In5As3P2 (space group Imm2, orthorhombic) by DFT-HSE06 => computed band gap 0.78 eV [experiment: In5As3P2 (alloy, F-43m): band gap 0.79 eV (film, 77 K, photoluminescence)]